Q: What does PBEsol give for GaAgIrTi (#216)?
A: The DOS near EF (about ±0.2 eV) is 0.845 states/eV per atom, the Fermi-surface average of vF is 2.843 10⁵ m/s, the GH is 24.43 GPa, the E_Hill is 70.22 GPa, the C11 is 189.1 GPa and the C12 is 184.3 GPa.

Task: estimate the PBEsol result for Cr2Co (Fd-3m) (-0.5% biaxial strain in the (111) plane).
Answer: E_strained − E_unstrained 0.723 meV per atom and direction-averaged in-plane stress σip (positive for tension) -2.088 GPa

Q: What does HSE06 give for chalcopyrite MgSiSb2?
A: The volume is 30.1 Å³ per atom.

Task: estimate the HISS result for Ba2CaNbO6 (C2/m) (-4.5% uniaxial strain along [100], other dimensions held).
Answer: calculated energy gap 0.00 eV

Task: estimate the LDA result for ordered In0.25Ga0.25Al0.5Sb (#115) (remark: doubtful: it includes the strain energy of another functional's geometry).
Answer: ΔEf -0.12 eV per atom

Q: What does r2SCAN give for Au2Al2S3Se (C2)?
A: The volume is 21.9 Å³ per atom.

Task: estimate the PBEsol result for SnCdCuAgSe2S2 (#1).
Answer: B0 62 GPa

Task: estimate the WC result for zirconium germanate (ZrGeO4) (#65) (under biaxial strain of +3% in the (001) plane, other dimensions fixed).
Answer: calculated smallest direct gap 1.179 eV

Q: What does r2SCAN give for ordered SbP0.5As1.5Al (#160)?
A: The minimum optical phonon frequency ω_min at the Γ point (imaginary modes negative) is -31.04 cm^-1.

Task: estimate the PBEsol result for PdCuSc2 (#225).
Answer: calculated energy gap 0.00 eV

Q: What does PBEsol give for CdZnHfSc (#99) (cell parameters taken from ScHfZnIn)?
A: The DOS near EF (about ±0.2 eV) is 0.806 states/eV per atom, the Fermi-surface average of vF is 3.140 10⁵ m/s, the Drude plasma energy ħω_p averaged over directions is 3.697 eV, the free-carrier plasma energy in the ab plane is 3.591 eV, the intraband plasma frequency ωp (E ∥ c) is 3.901 eV and the direction-averaged resistivity scaling figure of merit (ρ0λ) is 15.21 10⁻¹⁶ Ω m².

Q: What does Hartree-Fock give for MgCdSi2Sb3As (P1)?
A: The polycrystalline transverse sound velocity is 2.826 km/s and the elastic-constant Debye temperature TD is 301.1 K.

Q: What does HSE06 give for InCuGeTe3Se (#1)?
A: The calculated energy gap is 1.14 eV.

Task: estimate the r2SCAN result for AgZr2Hf (#123).
Answer: volume 21.4 Å³ per atom

Q: What does r2SCAN give for InGa2P3 (P3m1) (+1.6% biaxial strain in the (0001) plane)?
A: The E_strained − E_unstrained is 5.951 meV per atom and the direction-averaged in-plane stress σip (positive for tension) is 2.672 GPa.

Task: estimate the r2SCAN result for ordered Ga0.5Al1.5NSb (#115).
Answer: D_calc 4.766 g cm⁻³, avg. NN distance rNN 2.267 Å, unit cell dimension a 3.179 Å, unit cell dimension c 14.55 Å and average N-site bond length (4 nearest neighbors) 1.910 Å

Q: What does LDA give for ScKS2 (#164)?
A: The C13 is 29.24 GPa, the C33 is 123.2 GPa, the C44 is 30.72 GPa, the ν_VRH is 0.255, the longitudinal sound velocity vl (polycrystalline) is 6.117 km/s and the polycrystalline transverse sound velocity is 3.507 km/s.

Task: estimate the WC result for Cu3Sc (#225).
Answer: calculated energy gap 0.00 eV

Task: estimate the HISS result for CdZnBeTe3 (#9).
Answer: calculated energy gap 2.94 eV

Task: estimate the AM05 result for In3Ag4Sn (#187) (remark: doubtful: it includes the strain energy of another functional's geometry).
Answer: ΔEf 0.06 eV per atom

Experimentally, PtAl2 (Fm-3m) has a volume of 17.20 Å³/atom (diffraction).
Q: What does TM give for fluorite-type PtAl2 (Fm-3m)?
A: The volume is 17.0 Å³ per atom.

Q: What does r2SCAN give for SnCd3S4 (#123)?
A: The volume is 21.3 Å³ per atom.

Q: What does HSE06 give for Ga3PtSr (#107)?
A: The calculated energy gap is 0.00 eV.

Task: estimate the r2SCAN result for HfRuCoAl (F-43m) (remark: without LO-TO splitting).
Answer: ω_max(Γ) 302 cm^-1